Computed values

With PBE force theorem, Monte Carlo, we obtain for infinite-layer SrFeO2 (P4/mmm) (transition: Néel) a T_N (magnetic force theorem) of 720 K. Experiment gives it a Néel temperature of 473 K (by neutron diffraction and Mössbauer spectroscopy, on a powder).

With PBE force theorem, Monte Carlo, we obtain for MoClF2 (I4_1/amd, #141) (transition: Néel) a T_N (magnetic force theorem) of 242 K.